DFT results

1. V6RuPd intermetallic in Pm-3, #200: r2SCAN near-Fermi-level density of states (DOS, window half-width ≈ 0.2 eV) 0.767 states/eV per atom
2. CdRhCo2C (cadmium rhodium cobalt carbide) in P4/mmm, #123: rSCAN near-Fermi-level density of states (DOS, window half-width ≈ 0.2 eV) 0.952 states/eV per atom, near-EF spin polarization -61.27 %, highest spin moment of any atom 1.473 μB
3. Ca2AsH in P4/nmm, #129: HSE06 calculated density 3.232 g/cm³, mean nearest-neighbour distance 2.442 angstrom, length of lattice vector a 4.418 angstrom, c-axis length 8.218 angstrom, average nearest-neighbor distance at the 14-coordinate As site 3.240 angstrom
4. Ga4SbAs3 in Cm, +3% uniaxial strain along [001], other dimensions held: LDA strain energy per atom 8.014 meV/atom, σ (uniaxial, tension positive) 3.498 GPa
5. Co2Pd3Ni4 intermetallic in C2/m, #12: optPBE-vdW near-Fermi-level density of states (DOS, window half-width ≈ 0.2 eV) 1.126 states/eV per atom, near-EF spin polarization -72.33 %, highest spin moment of any atom 1.833 μB
6. Ba2Y2Ge2O in I4/mmm, #139: MACE-MPA-0+D3(BJ) (machine-learned potential) lowest zone-center optical phonon frequency (negative if imaginary) 67.49 1/cm
7. C7H3F2N in P2_1/m, #11: r2SCAN+D3(BJ) V/N 11.3 Å³ per atom [lab value: volume = 11.80 Å³/atom (172 K, diffraction)]
8. HfHgGa2 in P4/mmm: LDA V/N 17.3 Å³ per atom